First-principles data

Compound, Space group, Case, observed, Theory, Remark, Result
Li₂ScInO₄, I-4m2, -, -, HSE03, -, theoretical largest Eg near the Fermi energy 4.299 eV; theoretical E_LUMO − E_HOMO 4.299 eV
SiGe5C6, P31m, "B substituting for C (site 2 of 3), 1 in 18", -, r²SCAN, -, theoretical largest Eg near the Fermi energy 2.480 eV; theoretical E_LUMO − E_HOMO 0.000 eV
InGaO3, R3c, "neutral Ga vacancy, 40-atom cell", "undoped InGaO3 (β-Ga2O3 type, C2/m): band gap 3.3 eV (approximate)", r²SCAN, -, theoretical largest Eg near the Fermi energy 1.816 eV; theoretical E_LUMO − E_HOMO 0.253 eV
ordered Ga₀.₂₅Al₀.₇₅N, Pm, "Sc substituting for Al (ScAl) (site 2 of 6), 1/12 substitution", "Ga0.25Al0.75N (alloy, wurtzite, P63mc): band gap 5.25 eV (film, 300 K, deep-UV photoluminescence)", HSEsol, -, theoretical largest Eg near the Fermi energy 4.758 eV; theoretical E_LUMO − E_HOMO 4.758 eV
HfVO₄, Pmn2₁, "W substituting for vanadium (W_V), 1/4 substitution", -, B3LYP, "doubtful: the k-mesh, or the interpolation on it, may be too coarse", theoretical largest Eg near the Fermi energy 0.885 eV; theoretical E_LUMO − E_HOMO 0.000 eV
aluminium nitride, -, "neutral interstitial N (Nᵢ), 48 atoms per supercell", "undoped AlN (2H, P63mc): band gap 6.2 eV (300 K)", HSE06@PBE, -, theoretical largest Eg near the Fermi energy 2.196 eV; theoretical E_LUMO − E_HOMO 2.050 eV; total magnetic moment per cell 1 μ_B; largest on-site spin moment 0.207 μ_B
ordered Ga₀.₇₅Al₀.₂₅As, Amm2, -, "Ga0.75Al0.25As (alloy, F-43m): band gap 1.81 eV (film, 300 K, direct, reflectivity)", r²SCAN, -, theoretical largest Eg near the Fermi energy 0.937 eV; theoretical E_LUMO − E_HOMO 0.937 eV
GaB₃N₂P₂, Cm, -, -, LDA, -, theoretical largest Eg near the Fermi energy 0.448 eV; theoretical E_LUMO − E_HOMO 0.448 eV
Ga₆P₃Sb₂As, P1, -, -, HSE06@PBE, -, theoretical largest Eg near the Fermi energy 1.136 eV; theoretical E_LUMO − E_HOMO 1.136 eV
rocksalt lithium chloride, Fm-3m, "neutral Cl vacancy defect (VCl), 54 atoms per supercell", "undoped LiCl (rock salt, Fm-3m): band gap 9.4 eV (mostly low-temperature values)", GGA-PBEsol, -, theoretical largest Eg near the Fermi energy 3.948 eV; theoretical E_LUMO − E_HOMO 0.836 eV
θ-Al2O3, C2/m, "neutral O vacancy (site 3 of 3), 30-atom cell", "undoped Al2O3 (θ, C2/m): band gap 7.4 eV", GGA-PBEsol, -, theoretical largest Eg near the Fermi energy 3.457 eV; theoretical E_LUMO − E_HOMO 3.457 eV
ordered Ga₀.₂Al₀.₈P, I-4, -, -, mBJ, -, theoretical largest Eg near the Fermi energy 2.465 eV; theoretical E_LUMO − E_HOMO 2.465 eV
WMoS₃Te, P3m1, -, -, LDA, -, theoretical largest Eg near the Fermi energy 0.455 eV; theoretical E_LUMO − E_HOMO 0.455 eV
In₅AlN₆, P3m1, "neutral N vacancy defect (VN) (site 1 of 6), 36 atoms per supercell", -, LDA, -, theoretical largest Eg near the Fermi energy 0.586 eV; theoretical E_LUMO − E_HOMO 0.000 eV
half-Heusler ZrPdSn, -, "Al substituting for Sn (AlSn), 1/8 substitution", -, r²SCAN, -, theoretical largest Eg near the Fermi energy 0.599 eV; theoretical E_LUMO − E_HOMO 0.000 eV
WMoSe₃Te, P3m1, "Cr substituting for Mo (CrMo), 1/4 substitution", -, HSE, -, theoretical largest Eg near the Fermi energy 0.743 eV; theoretical E_LUMO − E_HOMO 0.743 eV